Computed values

[PBEsol] Sr3ZrTi2O9 (P-3m1), +2.25% shear strain between [11-20] and [0001]: calculated minimum vertical band gap = 2.414 eV
[PBEsol0] ordered ZnS0.5Te0.5 (P3m1): calculated minimum vertical band gap = 1.554 eV
[HSE06@PBE] ZnAl6SiN8 (Pm), +1.5% biaxial strain in the (010) plane: calculated minimum vertical band gap = 4.938 eV
[r²SCAN] ordered Ge0.6Si0.4 (R3m): calculated minimum vertical band gap = 1.073 eV
[HSE06@PBE] 10H-SiC (P3m1): calculated minimum vertical band gap = 4.170 eV; vs experiment: SiC (3C, F-43m): smallest direct gap 6.0 eV (298 K)
[r²SCAN] Al4P2AsSb (Pmm2): calculated minimum vertical band gap = 1.016 eV
[GLLB-SC] GaAlO3 (R-3), biaxially strained by +3% in the (0001) plane: calculated minimum vertical band gap = 5.858 eV; vs experiment: GaAlO3 (alloy, R-3c): band gap 6.45 eV (film, XPS energy-loss onset)
[GFN1-xTB (tight binding)] GeSi7 (P-43m): calculated minimum vertical band gap = 0.233 eV
[LDA] ordered InTe0.5Se0.5 (R3m) (remark: doubtful: the gap is so narrow that the bands may be crossed or inverted): calculated minimum vertical band gap = 0.197 eV
[B3LYP] Ag2KPS4 (I-42m), biaxially strained by +3% in the (100) plane: calculated minimum vertical band gap = 3.330 eV
[HSE03] Sc2O3 (R-3c), [1-100] axis strained by -3%, remaining dimensions unchanged: calculated minimum vertical band gap = 6.006 eV; vs experiment: unstrained Sc2O3 (Ia-3): band gap 6.0 eV (approximate)
[HSE06@PBE] ordered Ge2.5Si0.5N4 (R-3m), -1.2% uniaxial deformation along [1-100]: calculated minimum vertical band gap = 3.328 eV
[HSEsol] PdSeS (Pca2_1), +1.6% (001) biaxial strain, out-of-plane dimension fixed: calculated minimum vertical band gap = 1.188 eV; vs experiment: unstrained PdSeS (alloy, Pbca): band gap 0.65 eV
[PBEsol0] SnSSe (C2/m), +2% uniaxial deformation along [010]: calculated minimum vertical band gap = 2.079 eV
[PBEsol] Ga3PAs2 (I-4m2): calculated minimum vertical band gap = 0.828 eV
[PBEsol] PtSSe, isolated sheet: calculated minimum vertical band gap = 1.637 eV
[PW91] ordered In0.75Ga0.25P (P-43m), -3% (001) biaxial strain, out-of-plane dimension fixed: calculated minimum vertical band gap = 1.130 eV; vs experiment: In0.75Ga0.25P (P63mc): band gap 1.6 eV (nanostructure, 10 K, photoluminescence assigned to band-to-band emission)
[LDA] WMoS4, sheet: calculated minimum vertical band gap = 1.811 eV
[PW91] MgCdPF (P-6m2): calculated minimum vertical band gap = 1.177 eV
[HSE06] CdI2-type SnSe2, [0001] axis strained by -2.25%, remaining dimensions unchanged: calculated minimum vertical band gap = 1.244 eV; vs experiment: unstrained SnSe2 (CdI2 type, P-3m1): smallest direct gap 1.62 eV (single crystal, 300 K, forbidden direct transitions, optical absorption edge)
[GW (G0W0 from PBE)] B1 KBr: calculated minimum vertical band gap = 7.177 eV; vs experiment: band gap 7.4 eV (rock salt, mostly low-temperature values)
[PBE] SnZr3O8 (I-42m): calculated minimum vertical band gap = 3.797 eV
[r²SCAN] GaIn2Sc2N5 (Cm), shear strain of +1.5% between the [100] and [010] directions: calculated minimum vertical band gap = 2.386 eV
[HSEsol] GeSnSSe (R3m): calculated minimum vertical band gap = 0.310 eV
[PBE] InGaAl2N4 (P-42m), +2% uniaxial strain along [100]: calculated minimum vertical band gap = 1.696 eV
[GW (G0W0 from PBE)] Sn2NiPtZr2 (R3m), -1.5% uniaxial deformation along [1-100]: calculated minimum vertical band gap = 1.270 eV
[vdW-DF-cx] NbZnLiO4 (P4_122): calculated minimum vertical band gap = 3.027 eV
[LAK] PbAl2HfO6 (I-42m): calculated minimum vertical band gap = 3.799 eV
[PBEsol] Al3As2Sb (P3m1), +0.75% uniaxial deformation along [1-100]: calculated minimum vertical band gap = 0.297 eV
[MS2] Al2S3 (P6_1), at a pressure of 2 GPa: calculated minimum vertical band gap = 3.775 eV; vs experiment: Al2S3 (α, P61) at ambient pressure: band gap 4.1 eV (300 K)
[HSE06@PBE] cubic perovskite AlLaO3, +2% uniaxial deformation along [110]: calculated minimum vertical band gap = 5.088 eV; vs experiment: unstrained AlLaO3 (R-3c): band gap 5.6 eV (single crystal, optical measurement)
[HSE06] ordered In1.5Al0.5O3 (R3): calculated minimum vertical band gap = 3.469 eV